Computed values

- Zr3V2Si3 (Cmcm): PBE ΔHf -0.73 eV per atom
- orthorhombic NaH2N, +3% uniaxial strain parallel to [001]: PBEsol volume per atom 11.3 A^3/atom [experiment: unstrained NaH2N (Fddd): volume 11.79 Å³/atom (diffraction)]
- MnBiSbTe4, sheet: r2SCAN+rVV10 magnetic moment per atom 0.71 Bohr magnetons per atom
- ordered Sn0.125Si0.375Ge0.5 (Cm), (100) in-plane biaxial strain of -0.75%: r²SCAN volume per atom 22.8 A^3/atom
- YScInN3 (P3m1): PBEsol (remark: without LO-TO splitting) highest optical phonon frequency at Γ 587 cm⁻¹
- Pt3Fe (P4/mmm), [100] axis strained by +1.6%, remaining dimensions unchanged: LDA (remark: doubtful) strain-induced change in total energy 4.136 meV per atom
- Na3MoF6 (Fm-3m), at p = 15 GPa: HSE06@PBE magnetic moment per atom 0.30 Bohr magnetons per atom
- antifluorite lithia, (111) in-plane biaxial strain of -2%: WC calculated min. direct gap 5.544 eV
- BiSi3 (Im-3m), (001) in-plane biaxial strain of +2%: WC (remark: doubtful) average vF 8.826 10⁵ m/s
- lead metaniobate (R3): PBEsol ΔHf -2.48 eV per atom
- Mg3Cd3SeTe5 (P3m1), [11-20], [1-100] shear strain component = +3%: HSE06@PBE calculated band gap 1.77 eV
- ordered Cd0.5Zn0.5Se0.5Te0.5 (P3m1), (10-10) in-plane biaxial strain of +3%: PET-OMat-S (machine-learned potential) strain-induced change in total energy 12.33 meV per atom, average in-plane stress (tensile positive) 2.144 GPa
- ordered SnS1.5Se0.5 (Cm), Cm site ordering, fraction of unlike pairs = 33%: LDA energy relative to the Cm ordering with 38% unlike pairs -0.805 meV per atom
- Na2VAlO4 (C2/m), ↑↓↑↓ spin stacking of (001) planes: r²SCAN magnetic moment per atom 0.00 Bohr magnetons per atom
- norsethite BaMgC2O6 (R-3m), R32 starting configuration: LDA ΔHf -2.47 eV per atom [experiment: formation enthalpy -2351 kJ/mol (powder, 298.15 K, temperature dependence of the solubility product)]
- ordered Mg0.5Cd0.5SnO3 (R3): mBJ electron effective mass 0.35 mₑ